Computed values

We ran rMS-RPBEl on L12 TaCo3 (Pm-3m) (-1.5% uniaxial strain along [111]) and found that its density of electronic states g(E) within roughly 0.2 eV on either side of the Fermi level is 0.650 states/eV per atom, its average v$_F$ is 3.065 10⁵ m/s, its strain energy is 4.047 meV per atom and its longitudinal stress in uniaxial tension (+) or compression (−) is -7.238 GPa.

When Cu3AsSe4 (I-42m) (+1.5% biaxial strain in the (110) plane) is calculated with DFT (PBEsol), the density of electronic states g(E) within roughly 0.2 eV on either side of the Fermi level is 0.365 states/eV per atom, the strain energy is 2.688 meV per atom and the average of the two in-plane principal stresses (tension taken as positive) is 1.549 GPa.

When MgAuB$_4$ (P6/mmm) is calculated with DFT (r2SCAN), the heat of formation is 0.25 eV atom⁻¹.

When Ga$_3$PAs$_2$ (C2/m) (C2/m ordered phase, 56% dissimilar pairs) is calculated with BEEF-vdW, the V/N is 19.1 A^3/atom.

We ran DFT (LDA) on GeBi$_2$Sb$_2$Te$_7$ (P$\bar{3}$m1) and found that its min. optical phonon freq. at Γ (imag. as negative) is 18.77 cm^-1.

We ran mBEEF on ordered RbAlSe$_{1.5}$S$_{0.5}$ (Pm) and found that its median photon energy hν for optical transitions is 7.270 eV.

We ran DFT (LDA) on HfZr2TiTe8 (P2/m) (at 2 GPa) and found that its density of electronic states g(E) within roughly 0.4 eV on either side of the Fermi level is 0.407 states/eV per atom.

We ran DFT (PBEsol) on Ba$_4$As$_2$O (I4mm) and found that its computed minimum vertical band gap is 0.558 eV.

When SrZn$_4$Sn (F$\bar{4}$3m) is calculated with DFT (PBEsol), the density of electronic states g(E) within roughly 0.2 eV on either side of the Fermi level is 0.452 states/eV per atom.

When In$_2$TiF$_6$ (C2/m) is calculated with hybrid DFT (HSE06), the energy at which optical absorption first reaches 10 per micrometre is 2.523 eV, the optical reflectance for 589 nm light is 15.57 %, the refractive index at a wavelength of 589 nm is 2.304, the imaginary part of the refractive index at 589 nm is 0.007, the refractive index at a wavelength of 193 nm is 1.861 and the imaginary part of the refractive index at 193 nm is 1.327.

We ran WC on Ba$_2$GaTaO$_6$ (Fm$\bar{3}$m) and found that its electron effective mass m* is 1.08 m0.

When Pd2TeSeS2 (P1) (P1 order with 44% unlike pairs) is calculated with PET-MAD-S 1.6 (machine-learned potential), the Voigt–Reuss–Hill shear modulus is 19.60 GPa, the isotropic Young's modulus in the Voigt–Reuss–Hill (VRH) scheme is 49.33 GPa, the highest Γ-point phonon frequency of the simulation cell is 380.7 cm^-1, the relative energy vs. P21 ordering is -5.061 meV per atom, the isotropic Poisson ratio (VRH) is 0.259 and the isotropic aggregate V$_P$ is 3.217 km s⁻¹.

When Pb$_5$CdSe$_3$S$_3$ (P4/mmm) is calculated with hybrid DFT (HSE06), the heat of formation is -0.56 eV atom⁻¹.

When Ti4Au3 (I4/mmm) is calculated with MACE-MPA-0 (machine-learned potential), the bulk modulus K is 146 GPa.

We ran HSEsol on MoMn$_2$Al$_5$ (I4/mmm) (uniaxially strained by -1.5% along [100]) (remark: doubtful) and found that its strain energy is 1.607 meV per atom and its longitudinal stress in uniaxial tension (+) or compression (−) is -2.377 GPa.

We ran vdW-DF2 on C$_{26}$H$_{16}$ (P$\bar{1}$) (2 GPa) and found that its V/N is 8.5 A^3/atom. Experiment gives C26H16 (P-1) at ambient pressure a volume of 9.36 Å³/atom (123 K, diffraction).

We ran DFT (r2SCAN) on Au$_3$Mg (I4/mmm) and found that its bulk modulus K is 126 GPa.

We ran HSE12 on BAsH5Br (Cmc21) and found that its computed band gap is 6.29 eV.

We ran DFT (PBEsol) on NbZr$_3$SnO$_{10}$ (R3m) and found that its computed band gap is 0.00 eV.

When Al (aluminium) (Ia$\bar{3}$) is calculated with PET-MAD-S 1.6 (machine-learned potential) (remark: without LO-TO splitting), the highest phonon wavenumber at q = 0 (without LO–TO splitting) is 384 cm^-1.

When C$_{16}$H$_8$F$_6$O$_6$S$_2$ (P$\bar{1}$) (1.5 GPa) is calculated with DFT (LDA) (remark: doubtful), the electron effective mass m* is 2.59 m0.

We ran r²SCAN+D3(BJ) on TaSn2SSe5 (P3m1) (-2.25% biaxial strain in the (0001) plane) and found that its a is 3.608 Å, its c-axis lattice parameter is 18.78 Å, its calculated density is 6.632 g/cm³, its average nearest-neighbor distance is 2.620 Å, its min. Sn–1NN distance is 2.561 Å and its longest center-to-vertex distance in the Sn coordination polyhedron is 2.655 Å.

We ran PET-MAD-S 1.6+D3(BJ) (machine-learned potential) on ordered GaSe$_{0.625}$S$_{0.375}$ (P3m1) ((0001) in-plane biaxial strain of -1%) and found that its strain energy is 1.967 meV per atom and its average of the two in-plane principal stresses (tension taken as positive) is -1.387 GPa.

When Na$_4$TeO$_5$ (I4) (+1% biaxial strain in (110), no Poisson relaxation) is calculated with PET-OMAD-S (machine-learned potential), the strain energy is 0.848 meV per atom and the average of the two in-plane principal stresses (tension taken as positive) is 0.994 GPa.